First-principles data

At the rev-vdW-DF2+SOC level, Ti$_{3}$NiRh$_{2}$ (P4/mmm) shows a calculated energy gap of 0.00 eV.
According to DD-r2SCANH, LuScS$_{2}$O$_{6}$ClF (Pm) has a calculated energy gap of 6.77 eV.
According to MN15, monoclinic AgCNS has a calculated energy gap of 5.20 eV. Experimentally, AgCNS (C2/c) has a band gap of 3.4 eV (powder, nanostructure, diffuse reflectance).
At the r2SCAN+rVV10 level, PbSi$_{2}$CGe$_{2}$ (P3m1) (+2% biaxial strain in the (11-20) plane) shows a calculated energy gap of 0.00 eV.